DFT results

- titanite-type CaGe2O5 (space group C2/c), Re substituting for Ca, 16.7% Re: DD-RSH-CAM (remark: doubtful: the result may have an error that comes from the set-up or the analysis) largest atomic spin magnetic moment 1.828 μ_B
- CaRuO4 (space group I41/amd): r2SCAN+rVV10 largest atomic spin magnetic moment 0.889 μ_B
- melilite-type K$_2$CoV$_2$O$_7$: r2SCAN+rVV10 largest atomic spin magnetic moment 2.505 μ_B
- BaMg$_2$MnSe$_4$ (space group P2$_1$/m): PBEsol largest atomic spin magnetic moment 3.997 μ_B
- Ni2SiO4 (space group Fd-3m), W substituting for Ni, 12.5% W: HSE06 (remark: doubtful: differences from other cells or methods may come from unequal k-meshes, smearings or other settings) largest atomic spin magnetic moment 1.759 μ_B
- MnAt2 (space group C2/m): PBEsol largest atomic spin magnetic moment 4.732 μ_B
- CdMnBr4 (space group R-3m): LDA largest atomic spin magnetic moment 4.335 μ_B
- K$_2$NiCl$_4$ (space group I4/mmm): r2SCAN+rVV10 largest atomic spin magnetic moment 1.671 μ_B
- Sr$_2$CuP$_2$O$_8$ (space group C2/m): r²SCAN (remark: not the ground state) largest atomic spin magnetic moment 0.700 μ_B
- (001) GdS$_2$ surface (space group P2$_1$/c), d$_{slab}$ = 7.8 Å: HISS largest atomic spin magnetic moment 7.004 μ_B
- (010) MgVO$_3$ surface (space group Cmcm), d$_{slab}$ = 10.1 Å: HSE12s largest atomic spin magnetic moment 0.800 μ_B
- PuGe3 (space group Pm-3m), (111) surface, 4.8 Å film: PBEsol+SOC (remark: not the ground state) largest atomic spin magnetic moment 4.711 μ_B, largest single-atom μ$_{orb}$ (magnitude) 2.124 μ_B
- CoC4N6 (space group P42/mnm): HSE06 largest atomic spin magnetic moment 2.697 μ_B, median of the optical transition energies 10.62 eV [observed: CoC4N6 (Pnnm): ordered moment 2.67 μB (for Co, neutron powder diffraction)]
- (010) Sc$_3$CoCu$_2$ surface (space group Cmmm), d$_{slab}$ = 13.4 Å: PBEsol (remark: doubtful) largest atomic spin magnetic moment 0.314 μ_B
- VSn$_2$S$_2$Se$_4$ (space group Cm): HSEsol largest atomic spin magnetic moment 1.552 μ_B
- ScNiAlO$_4$ (space group Imma): N12 (remark: not the ground state) largest atomic spin magnetic moment 1.481 μ_B